DFT results

Compound & Symmetry & System & observed & Theory & Remark & Result \\
\hline
ordered Ta0.25Nb0.75 & P4/nmm, tetragonal & - & - & r²SCAN & - & volume 18.0 Å3/atom \\
Al4 As2 P1 Sb1 & Pmm2, orthorhombic & - & - & HISS+SOC & - & computed energy gap 1.60 eV \\
Mo1 P3 Re1 Ta1 & Cm, monoclinic & - & - & GGA-PBEsol & - & lowest q = 0 optical phonon frequency ν_opt (minus sign if imaginary) 123.8 cm-1; electron-phonon coupling constant λ 0.315; mean free path of electrons at 300 K 7.702 nm \\
Ti2InC MAX phase & - & -0.75% uniaxial strain parallel to [0001] & - & LDA (VWN) & - & electronic density of states near the Fermi level (within about 0.2 eV) 0.319 states/eV per atom \\
As1 Cd2 Ge2 P3 & C2, monoclinic & -2% uniaxial strain parallel to [100] & - & vdW-DF-cx & - & E_strained − E_unstrained 1.954 meV per atom; uniaxial normal stress (compression negative) -1.336 GPa \\
Mg1 N2 Sr1 Zn1 & I4mm, tetragonal & - & - & GGA-PBEsol & without LO-TO splitting & ω_max(Γ) 729 cm-1 \\
Mo1 Pt3 & Pmmn, orthorhombic & (100)-plane biaxial strain: +0.8% & - & MEAM (force field) & without LO-TO splitting & ω_max(Γ) 230 cm-1 \\
Co3 Mo1 Ti4 & P4/mmm, tetragonal & - & - & HSE & - & volume 13.5 Å3/atom \\
Mg2Hg2SSeTe2 & Cmm2 & - & - & GGA-PBEsol & - & E_f -0.59 eV per atom \\
In1 Pt5 & P-62m, hexagonal & (0001)-plane biaxial strain: -1.6% & - & r²SCAN & - & lowest q = 0 optical phonon frequency ν_opt (minus sign if imaginary) 45.95 cm-1 \\
Br1 Cs1 H1 O1 Rb1 & Cm, monoclinic & - & - & r²SCAN & - & bulk elastic modulus 14 GPa \\
SrI2 & R-3m & - & SrI2 (Pbca): volume 41.18 Å³/atom (diffraction) & rev-vdW-DF2 & - & volume 45.3 Å3/atom \\
TaMnIrAl & F-43m & +0.75% uniaxial strain along [111] & - & HSE & - & lowest q = 0 optical phonon frequency ν_opt (minus sign if imaginary) 174.5 cm-1 \\
Ga5P4Sb & Imm2 & +1% biaxial strain in the (100) plane, other dimensions held & - & HSE & - & computed energy gap 1.29 eV \\
yttrium fluoroselenide & P63mc, hexagonal & cell parameters taken from BiSeF & - & r²SCAN & - & mean nearest-neighbour (NN) spacing 2.574 angstrom; average distance from the Y site to its 3 nearest neighbors 2.427 angstrom \\
Hg2 Mg1 Se8 Zn5 & P3m1, trigonal & - & - & PET-OMAD-S+D3(BJ) (machine-learned potential) & without LO-TO splitting & ω_max(Γ) 329 cm-1 \\
Ag1 Pd1 Y2 & P4/mmm, tetragonal & - & - & GGA-PBEsol & - & E_f -0.60 eV per atom \\
Ca1 Ga2 & P63/mmc, hexagonal & - & - & PET-OMAD-S (machine-learned potential) & - & volume 20.4 Å3/atom \\
Mg1 Sc2 Zr1 & P4mm, tetragonal & - & - & PET-MAD-S 1.6 (machine-learned potential) & - & lowest q = 0 optical phonon frequency ν_opt (minus sign if imaginary) 114.6 cm-1 \\
Fe3 Ti1 Zr2 & R-3m, rhombohedral & - & - & GGA-PBEsol & without LO-TO splitting & ω_max(Γ) 340 cm-1 \\
Ge1 P4 Sn1 Zn2 & I-4, tetragonal & [100]–[001] shear strain: +2.4% & - & HSE & - & computed energy gap 1.75 eV \\
CaMgZnAl & F-43m & at 1.5 GPa & - & LDA & without LO-TO splitting & ω_max(Γ) 276 cm-1 \\
Ba2SrZr3O9 & P63/mmc & - & - & N12-SX & doubtful: it includes the strain energy of another functional's geometry & mixing enthalpy with respect to P63/mmc BaZrO3 and P63/mmc SrZrO3 7.466 meV per atom \\
full-Heusler MnCo2Si & - & (001)-plane biaxial strain: -1% & - & PET-OMat-S (machine-learned potential) & without LO-TO splitting & ω_max(Γ) 309 cm-1 \\